Computed values

| Compound | Symmetry | System | Theory | Remark | Result | expt. |
|---|---|---|---|---|---|---|
| Sc₂RuFe | P4/mmm | - | GGA-PBEsol | - | shear sound speed (polycrystalline) 2.838 km s⁻¹; θ_D^el 377.5 K | - |
| TiPd₂Cu | I4/mmm | constrained to the HfPd₂Cu lattice | r²SCAN | - | phonon-limited basal-plane resistivity at 300 K 18.72 micro-ohm cm; phonon-limited resistivity along the c axis at 300 K 12.51 micro-ohm cm; dimensionless electron–phonon coupling λ_el-ph 0.210; mean free path l_e of conduction electrons at 300 K 8.974 nm | - |
| Nb₂Ta₄Mo₃ | P-3m1 | - | PET-OMAD-S (machine-learned potential) | - | C44 52.31 GPa; VRH Poisson's ratio 0.392; longitudinal sound velocity v_l (polycrystalline) 4.388 km s⁻¹; shear sound speed (polycrystalline) 1.851 km s⁻¹; θ_D^el 243.7 K | - |
| rock-salt CaO | Fm-3m | +3% uniaxial strain along [110] | PET-OMat-S+D3(BJ) (machine-learned potential) | - | atomic volume 14.0 A^3/atom | unstrained CaO (Fm-3m): volume = 13.94 Å³/atom (298 K, diffraction) |
| Ta₂Nb₄C₃ | P3m1 | - | DFT-LDA | doubtful: it includes the strain energy of another functional's geometry | formation energy -0.58 eV atom⁻¹ | - |
| CuAu-ordered AlGaN2 | P-4m2 | - | HSE | - | calculated bandgap 4.18 eV | - |
| PbZnSn₂Se₄ | Pmmm | - | MACE-MPA-0 (machine-learned potential) | - | atomic volume 26.1 A^3/atom | - |
| hexagonal La2O3 | P-3m1 | +2.4% biaxial strain in the (10-10) plane | rVV10 | - | strain energy E_s 6.513 meV/atom; avg. in-plane stress (+ = tension) 2.540 GPa | - |
| Zn₃CdSSe₂Te | P1 | - | PET-MAD-S 1.6 (machine-learned potential) | - | atomic volume 24.7 A^3/atom | - |
| CdZn₃SeTe₃ | Amm2 | - | PBEsol+D3(BJ) | - | electron band mass 0.09 mₑ | - |
| TiPdGe | P6₃/mmc | - | GGA-PBEsol | doubtful | electronic density of states near the Fermi level (within about 0.2 eV) 0.764 states/eV per atom | - |
| BaLaS₂F | P4/nmm | - | HSE | - | calculated bandgap 1.33 eV | - |
| Ge5Se6 | C2/m | - | r²SCAN | - | atomic volume 22.9 A^3/atom | - |
| SrCuP | P-6m2 | - | PET-OMAD-S (machine-learned potential) | - | formation energy -0.83 eV atom⁻¹ | - |
| Hf₃ZrIn₂C₂ | P3m1 | - | MACE-MPA-0 (machine-learned potential) | without LO-TO splitting | highest phonon wavenumber at q = 0 (without LO–TO splitting) 488 cm-1 | - |
| Y₂SnSe | R-3m | - | PET-OMat-S (machine-learned potential) | - | lowest ω_opt(Γ) (< 0 if imaginary) 114.5 cm-1 | - |
| In₂Al₂N₃As | Pm | under biaxial strain of -3% in the (001) plane, other dimensions fixed | GGA-PBEsol | - | electronic density of states near the Fermi level (within about 0.2 eV) 0.128 states/eV per atom; strain energy E_s 25.99 meV/atom; avg. in-plane stress (+ = tension) -9.688 GPa | - |
| GaB₄P₄Sb | Imm2 | - | PET-OMAD-S (machine-learned potential) | - | atomic volume 14.2 A^3/atom | - |
| CdIn2SnN4 | I-42m | - | r²SCAN | without LO-TO splitting | highest phonon wavenumber at q = 0 (without LO–TO splitting) 635 cm-1 | - |
| Y₃S₂ | R-3m | - | PET-OMat-S (machine-learned potential) | - | formation energy -1.63 eV atom⁻¹ | - |
| Ti₄S₅Te₃ | P3m1 | under uniaxial strain of +2.4% in the [11-20] direction | r²SCAN+D3(BJ) | - | atomic volume 22.6 A^3/atom | - |
| BiSbP₂S₂ | P1 | - | optB88-vdW | - | atomic volume 28.1 A^3/atom | - |
| Ta₂Ag | P4/nmm | - | MACE-MPA-0 (machine-learned potential) | - | C44 61.13 GPa; VRH Poisson's ratio 0.349; longitudinal sound velocity v_l (polycrystalline) 3.569 km s⁻¹; shear sound speed (polycrystalline) 1.720 km s⁻¹; θ_D^el 219.7 K | - |
| Sr₄As₂HBr | R-3m | - | GGA-PBEsol | without LO-TO splitting | highest phonon wavenumber at q = 0 (without LO–TO splitting) 616 cm-1 | - |
| Cd₂Zn₂S₃Te | R3m | - | LAK | doubtful: it includes the strain energy of another functional's geometry | formation energy -0.82 eV atom⁻¹ | - |
| Li₃H₃As₂ | Pm | - | DFT-LDA | doubtful: it includes the strain energy of another functional's geometry | formation energy -0.32 eV atom⁻¹ | - |
| BeOsSi | I4mm | - | GGA-PBEsol | - | θ_D^el 622.9 K | - |
| Mg₄IrPtSi₂ | P-6m2 | - | r²SCAN | - | atomic volume 16.7 A^3/atom | - |
| CoCuPt8 | Cmmm | - | EAM (force field) | - | shear sound speed (polycrystalline) 1.852 km s⁻¹; θ_D^el 257.2 K | - |
| ZrFeNiSi₂ | I-4m2 | - | optPBE-vdW | - | atomic volume 13.9 A^3/atom | - |
| rhombohedral BiFeO₃ | - | under uniaxial strain of -0.5% in the [0001] direction | GGA-PBEsol | - | calculated direct gap E_g,dir 0.844 eV | - |
| Li₃Tl₂Br₅ | C2/m | biaxial ε_∥ = -0.5%, (001) plane | HSE | - | calculated bandgap 3.93 eV | - |